formula & space group & system & method & remark & result & expt. \\
\hline
WPtRh & I4mm, #107 & - & WC & - & N(E) within ~0.2 eV of E$_F$ 0.735 states/eV per atom; average electron speed at the Fermi level 5.115 10⁵ m/s & - \\
scheelite ScVO$_4$ & - & - & r2SCAN+D3(BJ)-ATM & - & ε$_∞$ (isotropic average) 5.529; static refractive index n(0) averaged over directions 2.351; birefringence (n$_e$ − n$_o$) -0.165 & - \\
LiNi$_7$ & Fm-3m, #225 & fixed PtNi$_7$ cell & DFT-r2SCAN & - & wavenumber of the lowest-lying optical phonon at the Brillouin zone centre (negative if imaginary) 124.7 cm-1 & - \\
SrPd$_2$In & P6$_3$/mmc, #194 & - & DFT-HSE06 & - & calculated band gap 0.00 eV & - \\
cubic antiperovskite Mg$_3$NSb & - & +0.8% equibiaxial strain in (001) & vdW-DF-cx & - & E$_{strain}$ 1.174 meV/atom; half-trace of the in-plane stress tensor (compression negative) 1.328 GPa & - \\
TiWS$_3$Se & P3m1, #156 & - & optB88-vdW & - & N(E) within ~0.2 eV of E$_F$ 0.412 states/eV per atom & - \\
CoTeI & Pmmn, #59 & uniaxially strained by +2.4% along [100] & DFT-HSE06 & - & N(E) within ~0.2 eV of E$_F$ 0.196 states/eV per atom & - \\
LaBiFe$_2$O$_6$ & R32, #155 & - & BEEF-vdW & - & volume per atom 12.1 A^3/atom & - \\
CaPtSn & P4/nmm, #129 & - & DFT-PBEsol & without LO-TO splitting & highest phonon wavenumber at q = 0 (without LO–TO splitting) 197 cm-1 & - \\
ordered Ga$_{0.75}$Al$_{0.25}$As$_{0.25}$Sb$_{0.75}$ & Pmm2, #25 & +2.4% (100) biaxial strain, out-of-plane dimension fixed & DFT-r2SCAN & - & E$_{strain}$ 13.32 meV/atom; half-trace of the in-plane stress tensor (compression negative) 3.085 GPa & - \\
ordered ZnSi$_{0.5}$Ge$_{0.5}$Se$_3$ & R3, #146 & uniaxially strained by +0.75% along [0001] & rVV10 & - & wavenumber of the lowest-lying optical phonon at the Brillouin zone centre (negative if imaginary) 59.28 cm-1 & - \\
EuAgSF & P4/nmm, #129 & - & DFT-HSE06 & doubtful & calculated band gap 1.12 eV & - \\
Ge$_2$SnN$_4$ & R3m, #160 & - & DFT-PBEsol & - & Debye temperature from elastic constants 633.4 K & - \\
NiCu$_2$Al & F-43m, #216 & fixed PtCu$_2$Al cell & DFT-r2SCAN & - & N(E) within ~0.2 eV of E$_F$ 0.423 states/eV per atom; average electron speed at the Fermi level 7.939 10⁵ m/s; maximum local spin moment 0.000 Bohr magnetons & - \\
ordered Ga$_{0.25}$Al$_{0.75}$Sb$_{0.25}$As$_{0.75}$ & R3m, #160 & - & DFT-r2SCAN & - & CBM effective mass 0.32 mₑ & - \\
Ba1 O7 Te2 Zn1 & Ama2 & - & BEEF-vdW & - & volume per atom 15.0 A^3/atom & volume = 14.12 Å³/atom (296 K, diffraction) \\
TiPt$_6$Pd & P4/mmm, #123 & at 15 GPa & HISS & - & N(E) within ~0.2 eV of E$_F$ 0.601 states/eV per atom & - \\
zincblende MgTe & - & uniaxially strained by +1% along [001] & PET-MAD-S 1.6 (machine-learned potential) & - & E$_{strain}$ 0.311 meV/atom; tension-positive uniaxial stress 0.237 GPa & - \\
FeIr$_2$Rh & I-4m2, #119 & at 6 GPa & DFT-r2SCAN & - & relative volume change -1.959 % & - \\
Sc$_3$Pd$_2$Ni & P4/mmm, #123 & uniaxially strained by -3% along [110] & OFR2 & - & volume per atom 16.7 A^3/atom & - \\
VMn3 & Pm-3m & - & DFT-r2SCAN & - & volumetric mass density 8.034 g/cm³; ⟨d$_{NN}$⟩ 2.507 Å; lattice parameter a 3.546 Å; ⟨d$_{NN}$⟩ (Mn site, 12-fold coordination) 2.507 Å & - \\
ordered Sn$_{0.5}$Si$_{0.5}$O$_2$ & I4$_1$/a, #88 & - & rigid-ion Morse (force field) & - & volume per atom 10.1 A^3/atom & - \\
TaW$_3$Mo$_4$ & Pmmm, #47 & - & PET-OMat-S (machine-learned potential) & - & formation energy from the elements -0.08 eV atom⁻¹ & - \\
D03 Fe$_3$Si & - & uniaxially strained by -3.6% along [110] & DFT-HSE06 & - & magnetization M 2.04 Bohr magnetons per atom & unstrained Fe3Si (DO3, Fm-3m): saturation moment per atom = 1.2 μB (extrapolated to 0 K) \\
Pt$_3$Zn$_2$Sb & P-3m1, #164 & - & DFT-PBEsol & - & wavenumber of the lowest-lying optical phonon at the Brillouin zone centre (negative if imaginary) 61.15 cm-1 & - \\
AgSbSe & Pnma, #62 & - & DFT-r2SCAN & without LO-TO splitting & highest phonon wavenumber at q = 0 (without LO–TO splitting) 229 cm-1 & - \\
HgBiSbF8 & Cm & - & DFT-r2SCAN & - & volumetric mass density 6.468 g/cm³; ⟨d$_{NN}$⟩ 2.122 Å; unit-cell parameter b 7.347 Å; unit-cell parameter c 4.820 Å; β angle of the conventional unit cell 110.2 degrees; average bond length from Bi to its 8 closest atoms 2.441 Å & - \\
Ga$_2$Al$_5$P$_4$Sb$_3$ & R3m, #160 & +4.5% equibiaxial strain in (11-20) & r2SCAN+rVV10 & - & volume per atom 25.4 A^3/atom & - \\
ZrMnCoGe & F-43m & -1.5% biaxial strain in the (001) plane & DFT-r2SCAN & - & wavenumber of the lowest-lying optical phonon at the Brillouin zone centre (negative if imaginary) 195.3 cm-1 & - \\
ordered Ba$_{0.5}$Ca$_{0.5}$Mg$_2$SbBi & Cm, #8 & - & r2SCAN+D3(BJ) & doubtful: it includes the strain energy of another functional's geometry & formation energy from the elements -0.82 eV atom⁻¹ & - \\
Ni4TeS3 & Pm & +1.5% uniaxial strain along [100] & DFT-HSE06 & - & N(E) within ~0.2 eV of E$_F$ 0.496 states/eV per atom & - \\
Y$_2$RuCoZn & Imm2, #44 & - & DFT-PBEsol & - & Debye temperature from elastic constants 300.7 K & - \\